DFT results

Task: estimate the r²SCAN result for CuS2O7 in P-1, triclinic.
Answer: largest spin moment on one atom 0.744 μB

Q: What does WC give for Fe2In3 in P-3m1, trigonal (+1% (0001) biaxial strain)?
A: The density of states within about 0.2 eV of the Fermi level is 0.437 states/eV per atom, the spin polarisation near the Fermi level is -42.33 %, the largest spin moment on one atom is 2.346 μB, the energy relative to the unstrained cell is 2.358 meV/atom and the mean in-plane stress, positive in tension is 1.999 GPa.

Experimentally, unstrained SnSe2 (CdI2 type (C6), P-3m1) has a smallest direct gap of 1.62 eV (direct transition, optical absorption).
Q: What does LDA (VWN) give for 1T-tin diselenide in P-3m1, trigonal (+1.5% (10-10) biaxial strain)?
A: The calculated smallest direct gap is 1.052 eV.

Task: estimate the LDA result for SiBi4Te7 in P-3m1, trigonal (+0.75% (0001) biaxial strain).
Answer: calculated smallest direct gap 0.414 eV

Task: estimate the PBEsol+DMFT result for FeCo3Ni3 in P6_3/m, hexagonal.
Answer: largest lasting moment of a d shell in the paramagnet 2.300 μB and largest instantaneous moment of a d shell 2.621 μB

Task: estimate the LDA result for MnHgTe2 in R-3m, rhombohedral (all spins aligned parallel).
Answer: volume 24 Å³ per atom

Q: What does HSE give for Hg7Cu in I4/mmm, tetragonal?
A: The volume is 23 Å³ per atom.

Task: estimate the LDA result for TiMoS3Se in R3m, rhombohedral.
Answer: volume 18 Å³ per atom

Task: estimate the mTASK result for Sc3SiSe2 in C2/m, monoclinic (ordered variant in C2/m).
Answer: density of states within about 0.4 eV of the Fermi level 0.314 states/eV per atom

Experiment gives Hg2SO4 (P2/c) a volume of 16.61 Å³/atom (diffraction).
Task: estimate the r²SCAN+D3(BJ) result for Hg2SO4 (mercury(I) sulfate) in P2/c, monoclinic.
Answer: volume 17 Å³ per atom

Task: estimate the HSE result for Ti2FePd9 in P4/mmm, tetragonal.
Answer: volume 15 Å³ per atom

Task: estimate the MACE-MPA-0 (machine-learned potential) result for Pt6CuSb in P4/mmm (P4/mmm order with 67% unlike pairs).
Answer: energy relative to the Fm-3m order -9.698 meV/atom